When Ba2Pd4InSn3 (C222) is calculated with GGA-PBEsol, the lattice constant c is 10.67 Å.
We ran r2SCAN+D3(BJ) on Ca2HFBr2 (P-4m2, #115) (remark: doubtful) and found that its lattice constant c is 7.954 Å.
When the point defect P(Ag) in chalcopyrite AgInTe2 (doped with 12.5% phosphorus) is calculated with r²SCAN, the lattice constant c is 12.75 Å, the mean distance from the doped site to its 4 nearest neighbours is 2.958 Å and the change in volume per atom is 0.066 %.
We ran r²SCAN on Sn substituting for Ge (next to 6 Cu and 3 Rh) in CuRhGe (P-62m) (1 in 9) (remark: doubtful: two programs disagree under PBEsol) and found that its lattice constant c is 3.318 Å.
When the point defect Au(Sn) in 1T-SnSe2 (P-3m1, #164) (1-in-9 replacement) is calculated with r2SCAN+rVV10 (remark: doubtful: the cells may differ in a second way, such as a distortion that only some of them made, so their differences needn't come from the stated change), the lattice constant c is 5.923 Å and the change in volume per atom is -2.793 %.
We ran GGA-PBEsol on the point defect Au(Pb) in PbSe2 (I4/mcm, #140) (1-in-8 replacement) and found that its lattice constant c is 7.781 Å, its mean distance from the doped site to its 8 nearest neighbours is 3.076 Å and its change in volume per atom is -1.433 %.
We ran r²SCAN on the point defect Zn(Mg) in CaMgIn (I4/mmm, #139) (1-in-10 replacement) and found that its lattice constant c is 16.36 Å, its mean distance from the doped site to its 8 nearest neighbours is 2.975 Å and its change in volume per atom is -2.237 %.
When the point defect C(P) in CaIrNiP2 (I-4m2, #119) (1-in-10 replacement) is calculated with r²SCAN, the lattice constant c is 9.612 Å, the mean distance from the doped site to its 5 nearest neighbours is 2.329 Å and the change in volume per atom is -0.320 %.
We ran HSE on O substituting for F in KSnF3 (R-3) (16.7% O) and found that its lattice constant c is 16.26 Å, its mean distance from the doped site to its nearest neighbour is 2.029 Å and its change in volume per atom is -3.907 %.
We ran r²SCAN on the point defect P(N) (site 2 of 2) in Ti4InN3 (P6_3/mmc, #194) (doped with 4.17% phosphorus) (remark: doubtful: differences from other cells or methods may come from unequal k-meshes, smearings or other settings) and found that its lattice constant c is 23.93 Å.
When the point defect Pb(Sb) (site 2 of 3) in Ge2BiSb3Te8 (Cm, #8) (1-in-9 replacement) is calculated with r2SCAN+rVV10 (remark: doubtful), the lattice constant c is 27.99 Å.
When the point defect Se(Bi) in Bi2Si3O9 (P6_3/m, #176) (1-in-4 replacement) is calculated with r²SCAN (remark: doubtful), the lattice constant c is 9.593 Å.
We ran r²SCAN on Sc4PtPd2Zn (C2/m, #12) and found that its lattice constant c is 8.104 Å, its density is 7.541 g/cm³, its mean distance to the nearest neighbour is 2.825 Å and its mean distance from Pt to its 8 nearest neighbours is 2.834 Å.
When Sb substituting for P in TiP2O6F2 (P-3) (1 in 6) is calculated with r2SCAN+D3(BJ) (remark: doubtful), the lattice constant c is 6.500 Å.
When the point defect Se(Te) (6-fold site) in sulphotsumoite (Bi3Te2S) (doped with 25% selenium) is calculated with r2SCAN+D3(BJ) (remark: doubtful), the lattice constant c is 23.77 Å.
When the point defect Mg(Sc) in Sc2MoGa5 (I4mm, #107) (1-in-8 replacement) is calculated with r²SCAN, the lattice constant c is 6.941 Å, the mean distance from the doped site to its 14 nearest neighbours is 2.988 Å and the change in volume per atom is -0.248 %.
We ran r²SCAN on the point defect Se(Cl) in Ag2ZnCl4 (I-4, #82) (doped with 12.5% selenium) (remark: doubtful) and found that its lattice constant c is 10.93 Å.
When the point defect P(S) in HgGe2S2 (R-3m, #166) (1-in-14 replacement) is calculated with r²SCAN (remark: doubtful: two programs disagree under PBEsol), the lattice constant c is 32.32 Å.
When CsAgF3 (I4/mcm, #140) is calculated with r²SCAN, the lattice constant c is 8.729 Å. Experiment gives it a = 6.489, c = 8.52 Å (diffraction).
When the point defect Br(O) (2-fold site) in benitoite-type BaSi4O9 (1-in-18 replacement) is calculated with HSE, the lattice constant c is 9.410 Å, the mean distance from the doped site to its 2 nearest neighbours is 2.503 Å and the change in volume per atom is 5.720 %.
We ran r²SCAN on ordered TlO3Br0.5Cl0.5 (R3m, #160) (remark: doubtful) and found that its lattice constant c is 16.33 Å.
When Co substituting for Hg in HgO (P3221) (16.7% Co) is calculated with r2SCAN+rVV10, the lattice constant c is 8.663 Å and the change in volume per atom is -6.711 %.
We ran r²SCAN on the point defect Au(Mn) in Na2PbMnCl6 (R3, #146) (1-in-4 replacement) (remark: doubtful) and found that its lattice constant c is 18.74 Å.
When NbGaF6 (P-1, #2) is calculated with GGA-PBEsol (remark: doubtful), the lattice constant c is 6.322 Å.
We ran GGA-PBEsol on the point defect Re(V) in tetragonal scheelite BiVO4 (I4_1/a, #88) (1-in-4 replacement) and found that its lattice constant c is 11.44 Å, its mean distance from the doped site to its 4 nearest neighbours is 1.844 Å and its change in volume per atom is 1.369 %.
We ran r²SCAN on the point defect Sr(Cs) in Cs2InF5 (P4/mmm, #123) (1-in-8 replacement) and found that its lattice constant c is 4.227 Å, its mean distance from the doped site to its 10 nearest neighbours is 2.815 Å and its change in volume per atom is -2.524 %.
When BH3S (Pmc21) is calculated with HSE06+D3 (remark: doubtful: two programs disagree under rVV10), the lattice constant c is 4.766 Å.
We ran r2SCAN+D3(BJ) on Zr substituting for Ga in β-GaS (P63/mmc) (1 in 16) (remark: doubtful) and found that its lattice constant c is 15.59 Å.
We ran rev-vdW-DF2 on NiSe6F2 (C2/m) (remark: doubtful) and found that its lattice constant c is 4.163 Å.
We ran r²SCAN on LiIrF6 (R-3, #148) and found that its lattice constant c is 13.61 Å. In experiments on it, a = 5.061, c = 13.626 Å (299 K, synchrotron powder XRD).
We ran r²SCAN on Rh substituting for V in B-V2O5 (C2/c) (25% Rh) (remark: doubtful) and found that its lattice constant c is 5.225 Å.
When the point defect Hg(Ag) (site 2 of 2) in LaAg5F8 (I-4m2, #119) (doped with 20% mercury) is calculated with r²SCAN, the lattice constant c is 8.569 Å, the mean distance from the doped site to its 4 nearest neighbours is 2.547 Å and the change in volume per atom is 0.147 %.